{"formula": "ZnLu2BaO5", "sg": "Immm, orthorhombic", "xc": "DD-r2SCANH with spin-orbit coupling", "calculated band gap [eV]": 4.8}
{"formula": "Lu3Rb2AsS4", "sg": "R-3m, rhombohedral", "xc": "r2SCAN meta-GGA", "formation enthalpy [eV per atom]": -2.0}
{"formula": "MgK2I4", "sg": "Cmmm, orthorhombic", "xc": "HSE06 hybrid DFT", "calculated band gap [eV]": 4.2}
{"formula": "NiY2Si2", "sg": "Cmcm, orthorhombic", "xc": "r2SCAN meta-GGA", "formation enthalpy [eV per atom]": -0.8}
{"formula": "Os2HfLiH6", "sg": "Fm-3m, cubic", "xc": "r2SCAN meta-GGA", "net magnetic moment μ [μB/atom]": 0.0}
{"formula": "Ni2TlSe2", "sg": "I4/mmm, tetragonal", "xc": "r2SCAN+rVV10", "shear modulus [GPa]": 23, "Young's modulus [GPa]": 61}
{"formula": "NaNiSe2", "sg": "R-3m", "xc": "r2SCAN+rVV10", "relative contribution of selenium p orbitals to the density of states at the Fermi energy [%]": 71}
{"formula": "Na4NiO4", "sg": "P42/nmc", "xc": "r2SCAN meta-GGA", "volume [Å³/atom]": 16}
{"formula": "CsK5As2", "sg": "P3m1", "xc": "r2SCAN+rVV10", "calculated band gap [eV]": 0.4}
{"formula": "Na2GeTaO5F", "sg": "Pc", "xc": "r2SCAN meta-GGA", "K_0 [GPa]": 114}
{"formula": "GdCo3NiB4", "sg": "Pmn21", "xc": "r2SCAN meta-GGA", "maximum atomic magnetic moment μ_max [μ_B]": 7.00, "net magnetization [T]": 0.00, "absolute spin polarisation at the Fermi level [%]": 0.0, "energy by which FM order is favored over the best competing order [meV per magnetic atom]": -22}
{"formula": "Zn2MgN2", "sg": "P-3m1, trigonal", "xc": "r2SCAN meta-GGA", "net magnetic moment μ [μB/atom]": 0.0}
{"formula": "Ir2Ba3O9", "sg": "R-3m, rhombohedral", "case": "transition: Néel", "xc": "r2SCAN fit to orders", "Curie-Weiss temperature from energy mapping [K]": -711, "width of the magnon spectrum from mapping the energies of magnetic orders onto a spin model [meV]": 85, "magnon velocity from energy mapping [km/s]": 44.3}
{"formula": "V2YSr3O8", "sg": "P4mm, tetragonal", "xc": "r2SCAN meta-GGA", "remark": "the magnetic order is undecided", "maximum atomic magnetic moment μ_max [μ_B]": 1.16, "net magnetization [T]": 0.01, "absolute spin polarisation at the Fermi level [%]": 14, "energy by which FM order is favored over the best competing order [meV per magnetic atom]": -1}
{"formula": "MnMgN2", "sg": "Fd-3m, cubic", "xc": "r2SCAN meta-GGA", "maximum atomic magnetic moment μ_max [μ_B]": 2.57, "net magnetization [T]": 0.00, "energy by which FM order is favored over the best competing order [meV per magnetic atom]": -26}
{"formula": "delafossite CrCuO2", "xc": "r2SCAN+rVV10", "formation enthalpy [eV per atom]": -1.8, "experiment": "formation enthalpy = -670.8 kJ/mol (delafossite 3R, powder, 298 K, third-law analysis of literature emf data with measured heat capacity)"}
{"formula": "rocksalt NbC", "xc": "GGA-PBE", "K_0 [GPa]": 302, "experiment": "bulk modulus = 296 GPa"}
{"formula": "AlGaBa", "sg": "P-6m2, hexagonal", "xc": "r2SCAN meta-GGA", "D_calc [g/cm³]": 4.32, "E_coh per atom [eV per atom]": 3.26}
{"formula": "Ag5SbTe4", "sg": "Cmc2_1, orthorhombic", "xc": "r2SCAN+rVV10", "shear modulus [GPa]": 13, "Young's modulus [GPa]": 34}
{"formula": "Cu2Fe4Y", "sg": "P4_2/mnm, tetragonal", "xc": "r2SCAN meta-GGA", "net magnetic moment μ [μB/atom]": 1.6}
{"formula": "cubic BiBaO3", "sg": "Fm-3m, cubic", "xc": "r2SCANh", "net magnetic moment μ [μB/atom]": 0.0}
{"formula": "LuOBr", "sg": "P4/nmm", "xc": "r2SCAN+D4", "formation enthalpy [eV per atom]": -3.2}
{"formula": "RbTlLuF5", "sg": "C2221", "xc": "GGA-PBE", "formation enthalpy [eV per atom]": -3.2}
{"formula": "MnMoAs2", "sg": "P6_3/mmc, hexagonal", "xc": "r2SCAN meta-GGA", "formation enthalpy [eV per atom]": -0.3}
{"formula": "PdAgTe2", "sg": "P-3m1, trigonal", "xc": "r2SCAN+rVV10", "K_0 [GPa]": 86}
{"formula": "FeTlBr3", "sg": "Imma, orthorhombic", "xc": "r2SCAN meta-GGA", "maximum atomic magnetic moment μ_max [μ_B]": 3.49, "net magnetization [T]": 0.00}
{"formula": "LuBa2O3F", "sg": "P4/nmm, tetragonal", "xc": "HSEsol", "calculated band gap [eV]": 4.9}
{"formula": "antiperovskite TlSc3C", "xc": "r2SCAN meta-GGA", "net magnetic moment μ [μB/atom]": 0.0}
{"formula": "BiCdO2Cl", "sg": "Cmcm", "xc": "r2SCAN+rVV10", "net magnetic moment μ [μB/atom]": 0.0}
{"formula": "Cs2Mn7As4Te2", "sg": "Fmm2", "xc": "r2SCAN+rVV10", "remark": "the magnetic order is undecided", "maximum atomic magnetic moment μ_max [μ_B]": 4.14, "net magnetization [T]": 0.15}
{"formula": "YAuSn", "sg": "P63mc", "case": "compare: structure", "xc": "RPBE against the same structure", "RPBE energy relative to the lower-energy structure reported for its trial [meV per atom]": 39}
{"formula": "tetragonal SrTiO3", "sg": "I4/mcm", "xc": "GGA-PBE", "volume [Å³/atom]": 12, "experiment": "volume = 11.84 Å³/atom (diffraction)"}